Relaxed structures from a DFT study of interstitial Pt in AlN (P63mc); neutral

They can include metastable forms, forms that only their symmetry keeps from distorting, and reference structures, such as a clean host or a free molecule. Many lattices were held, and may come from another functional.

A supercell with the defect (36 Al, 36 N and 1 Pt atoms), relaxed in r2SCAN:
73
Lattice="9.3154 0 0 4.6577 8.0673 0 0 0 9.952" pbc="T T T"
Al 6.235 1.787 0.039
Al 4.664 4.493 0.049
Al 7.781 4.468 0.047
Al 10.877 4.488 0.031
Al 9.344 7.155 0.015
Al 12.413 7.156 0.023
Al 1.774 0.841 1.417
N 9.273 1.798 1.697
N 3.279 1.857 1.651
N 6.273 7.041 1.66
N 6.236 1.789 1.929
N 4.664 4.505 1.936
N 7.789 4.456 1.935
N 10.874 4.459 1.924
N 9.326 7.166 1.911
N 12.414 7.157 1.911
Al 4.665 0.907 2.468
Al 7.776 0.879 2.512
Al 9.34 3.538 2.516
Al 3.118 3.551 2.473
Al 6.216 3.591 2.502
Al 4.708 6.339 2.488
Al 7.765 6.268 2.472
Al 10.877 6.259 2.501
Pt 0.846 0.97 3.403
N 4.609 0.92 4.378
N 3.086 3.567 4.391
N 6.189 3.602 4.394
N 9.268 3.647 4.447
N 4.65 6.276 4.415
N 7.724 6.304 4.384
N 10.857 6.284 4.389
N 7.683 0.926 4.476
Al 6.148 1.818 4.986
Al 4.634 4.482 4.96
Al 7.719 4.52 4.979
Al 10.851 4.493 4.976
Al 9.294 7.183 4.952
Al 12.401 7.184 4.985
Al 3.138 1.829 5.1
Al 6.194 7.109 5.116
N 1.579 0.889 5.243
Al 9.16 1.93 5.234
N 9.315 7.165 6.848
N 6.197 1.809 6.873
N 4.653 4.476 6.852
N 7.746 4.474 6.87
N 10.857 4.488 6.872
N 12.405 7.166 6.879
N 3.184 1.841 7.042
N 9.228 1.844 7.101
N 6.203 7.062 7.05
Al 1.559 0.885 7.227
Al 4.708 0.872 7.466
Al 7.695 0.875 7.495
Al 3.11 3.646 7.47
Al 6.198 3.593 7.478
Al 9.301 3.654 7.514
Al 4.607 6.234 7.476
Al 7.807 6.237 7.471
Al 10.862 6.274 7.47
N 4.755 0.851 9.328
N 3.121 3.671 9.336
N 4.608 6.243 9.343
N 7.85 6.221 9.333
N 1.617 0.881 9.442
N 7.732 0.861 9.36
N 6.217 3.588 9.388
N 9.331 3.625 9.378
N 10.878 6.265 9.369
Al 3.269 1.875 9.697
Al 6.23 7.023 9.718
Al 9.268 1.808 9.757

A supercell with the defect (96 Al, 96 N and 1 Pt atoms), relaxed in r2SCAN:
193
Lattice="12.4205 0 0 6.2102 10.7565 0 0 0 14.928" pbc="T T T"
Al 6.252 1.787 0.002
Al 9.324 1.784 0.012
Al 4.677 4.504 0.009
Al 7.773 4.481 0.017
Al 10.88 4.476 0.017
Al 9.341 7.147 0.004
Al 6.21 7.165 0.016
Al 12.433 7.162 0.015
Al 15.53 7.168 0.013
Al 13.986 9.853 0.013
Al 1.774 0.839 1.438
N 12.359 1.813 1.697
N 3.282 1.854 1.659
N 7.829 9.729 1.665
N 6.238 1.792 1.899
N 9.322 1.787 1.914
N 4.662 4.492 1.906
N 7.768 4.486 1.912
N 10.886 4.465 1.918
N 13.978 4.456 1.898
N 6.214 7.198 1.912
N 9.335 7.154 1.9
N 12.428 7.162 1.912
N 15.525 7.164 1.909
N 10.877 9.861 1.878
N 13.979 9.856 1.911
N 17.073 9.852 1.886
Al 4.678 0.901 2.468
Al 7.771 0.893 2.503
Al 10.861 0.876 2.519
Al 3.111 3.552 2.477
Al 6.213 3.588 2.493
Al 9.321 3.584 2.507
Al 12.439 3.551 2.525
Al 4.667 6.286 2.499
Al 7.764 6.287 2.495
Al 10.877 6.262 2.501
Al 13.98 6.257 2.499
Al 6.251 9.031 2.494
Al 9.327 8.955 2.473
Al 12.424 8.961 2.494
Al 15.533 8.956 2.499
Pt 0.813 0.971 3.396
N 4.626 0.911 4.373
N 7.729 0.901 4.398
N 3.091 3.569 4.388
N 6.195 3.589 4.395
N 9.293 3.602 4.41
N 4.646 6.273 4.395
N 7.752 6.284 4.397
N 10.849 6.301 4.396
N 13.969 6.274 4.398
N 6.201 8.958 4.416
N 9.288 8.977 4.382
N 12.402 8.974 4.394
N 15.521 8.97 4.399
N 10.779 0.924 4.484
N 12.371 3.655 4.456
Al 6.184 1.795 4.983
Al 9.248 1.814 5.022
Al 4.64 4.484 4.981
Al 7.741 4.494 4.986
Al 10.825 4.53 5.011
Al 13.962 4.484 5.007
Al 6.193 7.168 4.989
Al 9.301 7.186 4.984
Al 12.412 7.177 4.98
Al 15.519 7.175 4.982
Al 10.84 9.874 4.984
Al 13.962 9.865 4.981
Al 17.067 9.873 5.018
Al 3.139 1.822 5.105
Al 7.753 9.799 5.124
N 1.57 0.889 5.223
Al 12.269 1.932 5.247
N 6.205 1.793 6.883
N 9.278 1.806 6.917
N 4.648 4.492 6.883
N 7.748 4.488 6.882
N 10.844 4.503 6.909
N 13.966 4.483 6.913
N 6.191 7.16 6.89
N 9.313 7.167 6.885
N 12.414 7.174 6.879
N 15.517 7.174 6.88
N 10.854 9.865 6.892
N 13.965 9.863 6.88
N 17.07 9.863 6.922
N 3.181 1.845 7.007
N 7.751 9.748 7.021
N 12.313 1.861 7.085
Al 1.544 0.89 7.32
Al 4.675 0.898 7.517
Al 7.743 0.896 7.479
Al 10.807 0.894 7.545
Al 3.111 3.612 7.523
Al 6.199 3.589 7.465
Al 9.296 3.598 7.488
Al 4.646 6.275 7.469
Al 7.753 6.278 7.468
Al 10.86 6.288 7.478
Al 13.968 6.285 7.472
Al 6.183 8.933 7.527
Al 9.324 8.939 7.522
Al 12.416 8.965 7.463
Al 15.511 8.962 7.475
Al 12.395 3.643 7.555
N 1.555 0.895 9.344
N 4.676 0.889 9.408
N 7.759 0.892 9.373
N 10.843 0.888 9.429
N 3.107 3.606 9.415
N 6.212 3.589 9.363
N 9.309 3.592 9.382
N 12.416 3.614 9.434
N 4.652 6.277 9.366
N 7.762 6.272 9.366
N 10.871 6.279 9.373
N 13.972 6.286 9.368
N 9.333 8.95 9.412
N 6.192 8.95 9.418
N 12.429 8.958 9.359
N 15.513 8.958 9.37
Al 3.096 1.787 9.926
Al 12.431 1.786 9.927
Al 7.763 9.869 9.925
Al 6.223 1.802 9.957
Al 9.297 1.801 9.969
Al 4.67 4.491 9.958
Al 7.759 4.485 9.963
Al 10.852 4.494 9.975
Al 13.974 4.506 9.969
Al 6.208 7.155 9.96
Al 9.315 7.154 9.961
Al 12.421 7.173 9.959
Al 15.524 7.171 9.96
Al 10.888 9.849 9.954
Al 17.057 9.847 9.966
Al 13.97 9.858 9.958
N 6.239 1.805 11.844
N 4.684 4.492 11.845
N 6.217 7.149 11.847
N 9.321 7.142 11.847
N 10.898 9.843 11.833
N 17.063 9.846 11.847
N 3.121 1.793 11.869
N 9.309 1.801 11.857
N 12.437 1.783 11.872
N 7.768 4.481 11.862
N 10.859 4.483 11.862
N 13.975 4.5 11.85
N 12.425 7.166 11.858
N 15.53 7.166 11.859
N 7.773 9.853 11.868
N 13.978 9.858 11.857
Al 1.574 0.889 12.414
Al 4.705 0.878 12.375
Al 7.774 0.893 12.448
Al 10.853 0.883 12.395
Al 3.118 3.621 12.382
Al 6.222 3.588 12.447
Al 12.424 3.602 12.402
Al 4.665 6.275 12.449
Al 7.768 6.268 12.45
Al 6.192 8.942 12.386
Al 9.354 8.936 12.378
Al 12.438 8.953 12.448
Al 15.523 8.956 12.45
Al 9.316 3.585 12.455
Al 10.876 6.267 12.452
Al 13.978 6.28 12.454
N 4.749 0.864 14.255
N 7.787 0.887 14.344
N 10.845 0.872 14.281
N 6.22 3.584 14.348
N 12.429 3.607 14.293
N 3.129 3.655 14.265
N 4.666 6.282 14.346
N 7.771 6.276 14.35
N 10.888 6.259 14.349
N 6.176 8.929 14.271
N 9.387 8.912 14.258
N 12.446 8.949 14.343
N 15.527 8.954 14.344
N 1.614 0.881 14.411
N 9.326 3.58 14.355
N 13.981 6.272 14.35
Al 3.3 1.889 14.716
Al 7.785 9.68 14.734
Al 12.345 1.824 14.773
Al 13.98 4.479 14.921
Al 10.896 9.846 14.901
Al 17.077 9.85 14.916

A supercell with the defect (36 Al, 36 N and 1 Pt atoms), relaxed in HSE06 with r2SCAN's correction to the forces for the k-mesh:
73
Lattice="9.3133 0 0 4.6567 8.0656 0 0 0 9.9491" pbc="T T T"
Al 6.232 1.787 0.038
Al 4.663 4.49 0.049
Al 7.779 4.467 0.047
Al 10.875 4.487 0.031
Al 9.342 7.154 0.015
Al 12.411 7.155 0.024
Al 1.775 0.835 1.414
N 9.275 1.793 1.702
N 3.278 1.854 1.651
N 6.271 7.038 1.662
N 6.234 1.788 1.928
N 4.661 4.502 1.936
N 7.787 4.454 1.935
N 10.871 4.458 1.923
N 9.324 7.163 1.911
N 12.414 7.156 1.913
Al 4.664 0.906 2.468
Al 7.773 0.882 2.508
Al 3.114 3.547 2.473
Al 9.338 3.536 2.514
Al 6.213 3.589 2.501
Al 4.707 6.335 2.486
Al 7.763 6.266 2.471
Al 10.876 6.257 2.5
Pt 0.857 0.991 3.402
N 4.607 0.92 4.377
N 3.085 3.567 4.39
N 6.187 3.601 4.393
N 9.265 3.645 4.446
N 4.652 6.278 4.412
N 7.722 6.304 4.383
N 10.856 6.283 4.387
N 7.684 0.929 4.469
Al 9.292 7.181 4.95
Al 6.147 1.818 4.982
Al 4.632 4.482 4.957
Al 7.716 4.519 4.976
Al 10.848 4.492 4.973
Al 12.4 7.185 4.981
Al 3.133 1.827 5.099
Al 6.194 7.107 5.117
N 1.574 0.887 5.239
Al 9.153 1.929 5.238
N 4.652 4.476 6.849
N 9.314 7.163 6.845
N 6.196 1.809 6.87
N 7.744 4.472 6.868
N 10.855 4.487 6.87
N 12.402 7.165 6.875
N 3.182 1.84 7.041
N 9.226 1.843 7.101
N 6.203 7.061 7.051
Al 1.558 0.886 7.225
Al 4.707 0.872 7.462
Al 7.692 0.874 7.496
Al 3.11 3.645 7.466
Al 6.196 3.592 7.475
Al 9.299 3.654 7.512
Al 4.606 6.233 7.474
Al 7.807 6.235 7.469
Al 10.861 6.273 7.467
N 4.754 0.851 9.324
N 3.12 3.67 9.333
N 4.606 6.24 9.341
N 7.849 6.219 9.331
N 1.617 0.879 9.44
N 7.731 0.862 9.36
N 6.216 3.587 9.385
N 9.329 3.624 9.376
N 10.876 6.264 9.366
Al 3.268 1.874 9.693
Al 6.228 7.019 9.715
Al 9.267 1.808 9.759

A supercell with the defect (36 Al, 36 N and 1 Pt atoms), relaxed in PBEsol with r2SCAN's correction to the forces for the k-mesh:
73
Lattice="9.3391 0 0 4.6695 8.0879 0 0 0 9.9644" pbc="T T T"
Al 6.25 1.792 0.041
Al 10.905 4.5 0.034
Al 9.368 7.173 0.016
Al 12.443 7.174 0.027
Al 4.675 4.505 0.053
Al 7.8 4.479 0.05
Al 1.787 0.837 1.413
N 3.293 1.865 1.644
N 9.31 1.789 1.702
N 6.291 7.054 1.654
N 6.254 1.793 1.936
N 4.674 4.52 1.945
N 7.812 4.463 1.942
N 10.901 4.469 1.93
N 9.349 7.184 1.917
N 12.446 7.175 1.918
Al 4.676 0.91 2.47
Al 7.799 0.882 2.514
Al 9.367 3.537 2.52
Al 3.125 3.557 2.476
Al 6.231 3.601 2.504
Al 7.785 6.283 2.475
Al 10.905 6.273 2.504
Al 4.724 6.363 2.492
Pt 0.855 0.976 3.412
N 4.617 0.924 4.383
N 3.093 3.577 4.397
N 6.204 3.612 4.399
N 4.662 6.295 4.422
N 7.741 6.323 4.39
N 10.885 6.301 4.395
N 7.705 0.932 4.48
N 9.291 3.655 4.453
Al 6.162 1.825 4.988
Al 4.645 4.494 4.961
Al 7.736 4.532 4.981
Al 10.877 4.504 4.978
Al 9.317 7.201 4.954
Al 12.433 7.205 4.987
Al 3.14 1.834 5.106
Al 6.208 7.131 5.123
N 1.572 0.899 5.254
Al 9.175 1.938 5.253
N 6.213 1.815 6.879
N 4.665 4.487 6.856
N 7.764 4.482 6.877
N 10.882 4.499 6.879
N 9.34 7.182 6.852
N 12.434 7.185 6.885
N 3.189 1.845 7.057
N 9.25 1.847 7.127
N 6.219 7.081 7.067
Al 1.561 0.888 7.26
Al 4.722 0.872 7.47
Al 7.709 0.875 7.508
Al 6.212 3.602 7.487
Al 3.117 3.659 7.475
Al 9.324 3.667 7.526
Al 4.614 6.249 7.482
Al 7.831 6.251 7.476
Al 10.889 6.29 7.479
N 4.772 0.85 9.337
N 3.128 3.687 9.346
N 7.876 6.234 9.344
N 1.625 0.881 9.439
N 7.749 0.861 9.377
N 6.232 3.598 9.402
N 9.355 3.635 9.396
N 4.615 6.258 9.354
N 10.906 6.281 9.382
Al 3.281 1.883 9.692
Al 6.246 7.036 9.714
Al 9.294 1.81 9.763
